Simulation summary

Crystal, Symmetry, System, experiment, Method, Remark, Result
Pt4Pd3Al, C2/m, "Tl substituting for Al, 1 in 4", -, HSE06, -, density of states within about 0.4 eV of the Fermi energy 0.749 states/eV per atom
(11-20)-oriented Al2Ga2YLa surface, No. 164, 8.6 Å thick film, -, LDA, doubtful: it includes the strain energy of another functional's geometry, surface energy σ 1.43 J m-2
(110)-oriented CoCrV4 surface, No. 123, 4.1 Å thick film, -, r2SCAN, -, work function 4.52 eV
AuSc2Mg, No. 123, "Ag_Mg center, x_Ag = 12.5%", -, r2SCAN, -, density of states within about 0.4 eV of the Fermi energy 0.609 states/eV per atom
Zr4YN4, No. 87, "P_N center, 1/16 substitution", -, LDA, doubtful: it includes the strain energy of another functional's geometry, energy of substitution 3.15 eV
Ca4CdAg3, Im-3m, -, -, r2SCAN, -, formation energy from the elements -0.29 eV atom⁻¹
(100)-oriented WNbB surface, No. 63, 6.5 Å thick film, -, r2SCAN, -, surface energy σ 4.07 J m-2
HMnCl3, -, sheet, -, HSE12, -, calculated widest DOS gap near the Fermi level E_F 5.465 eV; calculated energy gap between occupied and unoccupied states 5.465 eV; highest spin magnetic moment among all atomic sites 4.627 μB
ivsite (Na3HS2O8), -, "P_O center (site 2 of 8), 1/32 substitution", -, LDA, -, net μ_spin per cell 1 μB; highest spin magnetic moment among all atomic sites 0.086 μB
(11-20)-oriented Cu2CaSrP2 surface, No. 164, 4.0 Å thick film, -, HSE06, -, calculated band-gap energy 1.56 eV
ZnNiPt2, No. 139, "Au_Pt center, 1/16 substitution", -, r2SCAN, -, energy of substitution 0.44 eV
SrBe2PAs, I4mm, "(100) surface, 3.7 Å film", -, TASK, "doubtful: the cells may differ in a second way, such as a distortion that only some of them made, so their differences needn't come from the stated change", VBM depth below vacuum 4.50 eV
Zr6ScHfSb4P4, No. 8, -, -, HSE06, -, calculated band-gap energy 0.00 eV
Cr3Ge, Pm-3n, -, -, BEEF-vdW, -, density of states within about 0.4 eV of the Fermi energy 0.802 states/eV per atom
Al2CoY, -, "(001) film, thickness ~14 Å, Si replacing the outermost Al atoms", -, HSE06, -, density of states within about 0.2 eV of the Fermi energy 0.444 states/eV per atom
RbCrSe2, R3m, "neutral Cu interstitial, 28-atom cell", -, SCAN+rVV10, -, net μ_spin per cell 22 μB; highest spin magnetic moment among all atomic sites 3.255 μB
Sn2TaS2Se4, No. 12, "sheet, 1-layer", -, rev-vdW-DF2, -, density of states within about 0.2 eV of the Fermi energy 0.205 states/eV per atom
Zr5ScN6, No. 12, -, -, r2SCAN, -, volume per atom 11.9 Å^3/atom
delta-Pd2Al3, P-3m1, -, -, TM, -, density of states within about 0.4 eV of the Fermi energy 0.255 states/eV per atom
orthorhombic lanthanum orthotantalate, -, "Pt_Ta center, 1/4 substitution", -, PBEsol, -, net μ_spin per cell 1 μB; highest spin magnetic moment among all atomic sites 0.304 μB
Zn2IrTa, No. 119, -, -, HSE06, -, calculated widest DOS gap near the Fermi level E_F 0.453 eV; calculated energy gap between occupied and unoccupied states 0.453 eV
(010)-oriented Nb2TaHf3C6 surface, No. 12, 4.8 Å thick film, -, BEEF-vdW, doubtful: it includes the strain energy of another functional's geometry, surface energy σ 3.51 J m-2
(110)-oriented L21 InAg2Y surface, -, 4.9 Å thick film, -, r2SCAN+rVV10, -, surface energy σ 1.24 J m-2
(11-20)-oriented TaYN2 surface, No. 194, 7.9 Å thick film, -, r2SCAN+SOC, -, work function 3.23 eV
Ga5RhSc, No. 123, "V_Rh× center, cell size N_atoms = 28", -, r2SCAN, -, density of states within about 0.4 eV of the Fermi energy 0.322 states/eV per atom
(001)-oriented Al4FeY surface, No. 51, 13.3 Å thick film, -, PBEsol+DMFT, -, highest long-lived on-site d-electron moment in the paramagnetic (PM) phase 0.564 μB; largest instantaneous d-electron local moment 1.762 μB; quasi-particle mass in units of the bare band mass 1.271
PbPd3, No. 166, -, PbPd3 (Pm-3m): volume 16.16 Å³/atom (diffraction), SCAN+rVV10, -, volume per atom 16.5 Å^3/atom
ZrOTe, No. 129, "sheet, number of layers: 2", -, mTASK, -, hole effective mass (harmonic mean over directions) 0.313 m_e
Sc3CuZn3Si2, P31m, "Ga substituting for Si, 1 in 6", -, r2SCAN, -, "a-axis length 6.461 Å; lattice constant c 4.047 Å; ⟨d_NN⟩ (dopant site, 9-fold coordination) 2.716 Å; change in cell volume per atom 0.631 %"
FeMn4Ge3, No. 162, "Mn_i× center, cell size N_atoms = 32", -, r2SCAN, -, density of states within about 0.4 eV of the Fermi energy 0.479 states/eV per atom; spin polarisation in the vicinity of the Fermi level -17.55 %; net μ_spin per cell 60.77 μB; highest spin magnetic moment among all atomic sites 3.535 μB
In3RhIr2Zr3, No. 189, -, -, PBEsol, -, volume per atom 18.4 Å^3/atom
MoP2, Cmc21, "Nb substituting for Mo, 1 in 12", -, OFR2, -, density of states within about 0.4 eV of the Fermi energy 0.213 states/eV per atom